{"formula": "TlInSn2Bi2", "sg": "Cm", "xc": "DFT-PBEsol", "E − E(Pm ordering) [meV atom⁻¹]": -1.026}
{"formula": "Al2RuTi", "sg": "F-43m", "case": "+1.5% biaxial strain in the (111) plane", "xc": "ωB97X", "calculated lowest direct bandgap [eV]": 4.455}
{"formula": "NbTi2Sb", "sg": "Ama2", "xc": "DFT-PBEsol", "calculated band-gap energy [eV]": 0.00}
{"formula": "BiF3", "sg": "P6_3/mmc", "xc": "PBEsol+D3(BJ)", "atomic volume [Å3/atom]": 12.5, "measured": "BiF3 (Fm-3m): volume 12.10 Å³/atom (295 K, diffraction)"}
{"formula": "In3Ru7", "sg": "C2/m", "xc": "PET-OMAD-S (machine-learned potential)", "K0 [GPa]": 211}
{"formula": "Nb2TiSi2", "sg": "P4/mbm", "case": "-2.25% biaxial strain in the (001) plane, other dimensions held", "xc": "SCAN+rVV10", "density of states within about 0.2 eV of the Fermi energy [states/eV per atom]": 0.249}
{"formula": "Zr6N6TeS2", "sg": "P-31m", "xc": "PET-MAD-S 1.6 (machine-learned potential)", "elastic stiffness coefficient c44 [GPa]": 84.61, "isotropic Poisson ratio (VRH)": 0.285, "longitudinal sound speed in the polycrystalline material [km/s]": 6.406, "transverse elastic wave velocity in the polycrystal [km/s]": 3.513, "θD^el [K]": 468.9}
{"formula": "Al4Ga3NiCa2", "sg": "P-4m2", "xc": "r2SCAN+rVV10", "heat of formation [eV per atom]": -0.39}
{"formula": "Ti6TeS", "sg": "Pm", "xc": "hybrid DFT (HSE06)", "remark": "doubtful: it includes the strain energy of another functional's geometry", "heat of formation [eV per atom]": -0.62}
{"formula": "Ga2Mg4N", "sg": "I4_1/amd", "xc": "DFT (r2SCAN)", "heat of formation [eV per atom]": -0.46}
{"formula": "Sn3Ba4Ge9", "sg": "Cm", "case": "+0.8% uniaxial strain along [001]", "xc": "hybrid DFT (HSE06)", "density of states within about 0.4 eV of the Fermi energy [states/eV per atom]": 0.349, "strain energy Es [meV atom⁻¹]": 0.390, "uniaxial tensile stress (negative in compression) [GPa]": 0.530}
{"formula": "Al3Co4Nb", "sg": "P4/mmm", "xc": "MACE-MPA-0 (machine-learned potential)", "G_VRH [GPa]": 97.27, "E_VRH [GPa]": 249.1, "elastic stiffness coefficient c11 [GPa]": 294.0, "elastic stiffness coefficient c12 [GPa]": 123.3, "elastic stiffness coefficient c13 [GPa]": 141.3, "elastic stiffness coefficient c33 [GPa]": 302.2}
{"formula": "hexagonal WO3", "sg": "P6/mmm", "case": "+2% biaxial strain in the (11-20) plane, other dimensions held", "xc": "PET-OMat-S (machine-learned potential)", "strain energy Es [meV atom⁻¹]": 17.62, "average in-plane stress (tensile positive) [GPa]": 8.666}
{"formula": "HgFeCd2Te4", "sg": "Pmm2", "case": "+1.5% uniaxial strain along [010]", "xc": "PBEsol+DMFT", "largest long-lived d-shell local moment in the paramagnetic state [μB]": 3.868, "largest instantaneous d-shell moment m_inst [μB]": 3.892}
{"formula": "Ni5Ba6O15", "sg": "R32", "case": "+2% biaxial strain in the (10-10) plane, other dimensions held", "xc": "hybrid DFT (HSE06)", "calculated band-gap energy [eV]": 2.44}
{"formula": "In9SnBi2", "sg": "P4/mmm", "case": "+0.5% biaxial strain in the (001) plane", "xc": "DFT (LDA)", "calculated band-gap energy [eV]": 0.00}